r²SCAN+rVV10 run on TaSiAs (100) (space group P4/nmm, No. 129), thickness t = 5.2 Å finished: DOS within ~0.2 eV of EF = 0.771 states/eV per atom
SevenNet-0 (machine-learned potential) run on TaNb₃N₄ (100) (space group Imm2, No. 44), thickness t = 4.4 Å finished: specific surface energy = 1.6 J/m^2
r²SCAN run on Pd₃Ni₄Ge₄Si (space group Fmm2, No. 42), In dopant on a Pd site (site 1 of 2), 1 in every 6 substituted finished: DOS within ~0.4 eV of EF = 0.448 states/eV per atom
PBEsol run on LaPd₂Sb₂ (100) (space group P4/nmm, No. 129), thickness t = 9.3 Å finished: DOS within ~0.2 eV of EF = 0.540 states/eV per atom
optB86b-vdW run on LiAsSe2 (space group C2/m), (110) surface, 5.4 Å film (remark: doubtful: it includes the strain energy of another functional's geometry) finished: specific surface energy = 0.3 J/m^2
PBEsol run on 2H Cu₃Al martensite (100), thickness t = 6.3 Å finished: specific surface energy = 1.5 J/m^2
r²SCAN+rVV10 run on hafnium silicon telluride (HfSiTe) (space group P4/nmm, No. 129), neutral Hf vacancy, cell size N_atoms = 24 finished: DOS within ~0.4 eV of EF = 0.345 states/eV per atom
r²SCAN run on MoWS₄ (space group P6̄m2, No. 187), -1% biaxial strain in the (0001) plane finished: calculated max. energy gap near EF = 1.076 eV, calculated energy gap between occupied and unoccupied states = 1.076 eV [experiment: unstrained MoWS4 (alloy, P63/mmc): band gap = 1.4 eV (photoluminescence at ambient conditions)]
PBE+D2 run on beta-trisilicon tetranitride, neutral Li in an interstitial position, cell size N_atoms = 28 finished: calculated max. energy gap near EF = 4.269 eV, calculated energy gap between occupied and unoccupied states = 0.000 eV [experiment: undoped Si3N4 (amorphous): band gap = 5.0 eV (approximate value)]
HSEsol run on HfTiZr₂O₈ (space group Fmm2, No. 42) finished: calculated max. energy gap near EF = 5.114 eV, calculated energy gap between occupied and unoccupied states = 5.114 eV
PET-OMAD-S+D3(BJ) (machine-learned potential) run on CdZn₄S₄Te (112̄0) (space group R3m, No. 160), thickness t = 6.0 Å finished: specific surface energy = 0.6 J/m^2
PBE+D3(BJ) run on TaWS₄ (space group Cm, No. 8), neutral Ta interstitial, cell size N_atoms = 36 finished: DOS within ~0.4 eV of EF = 0.130 states/eV per atom
LDA (VWN) run on L12 Fe3Pt (space group Pm-3m), (111) surface, 4.2 Å film finished: net spin moment = 2.2 μ_B/atom
PBE+D3(BJ) run on RbKSn₂O₃ (space group R3̄m, No. 166) finished: harmonic mean of the directional hole effective masses = 0.203 m0, VRH shear modulus G = 18.96 GPa, VRH Young's modulus = 46.98 GPa, elastic constant C11 = 80.42 GPa, elastic constant C12 = 20.69 GPa, elastic constant C13 = 4.80 GPa
LDA run on InSc2GaO6 (space group R3) finished: me* = 0.43 m0
LDA run on PdPtSTe (space group R3m) finished: DOS within ~0.2 eV of EF = 0.556 states/eV per atom, average Fermi velocity = 6.201 10⁵ m/s
LDA run on ZrCuSiAs (100) (space group P4/nmm, No. 129), thickness t = 7.3 Å finished: DOS within ~0.2 eV of EF = 0.496 states/eV per atom
PET-OMat-S (machine-learned potential) run on Ni4GeSi (space group Pmn21) finished: cell volume per atom = 11 Å^3/atom
PBE+D3 run on NaLiZn3Te4 (space group P-43m) (remark: doubtful: it includes the strain energy of another functional's geometry) finished: ΔH_mix relative to Na₂Zn₃Te₄ (P4̄3m) and Li₂Zn₃Te₄ (P4̄3m) = 4.150 meV atom⁻¹
PBE run on tantalum(V) oxide (Ta₂O₅) (space group C2/m, No. 12) finished: lattice constant a = 8.672 Å, cell parameter along the b axis = 6.742 Å, lattice parameter c = 5.928 Å
PBE run on HfZrN (space group Cmmm, No. 65) finished: DOS within ~0.2 eV of EF = 0.462 states/eV per atom
PBEsol run on Cd4S3O (space group P-43m) finished: formation energy per atom = -0.7 eV per atom
PBE run on NbW (space group Cmmm), (010) surface, 11.4 Å film finished: calculated electronic band gap = 0.0 eV
PBE run on CrMn2O6, V substituting for Cr in a sheet, 1 in 4 finished: cell spin magnetic moment = 31 μB, largest local spin magnetic moment μ_spin = 2.832 μB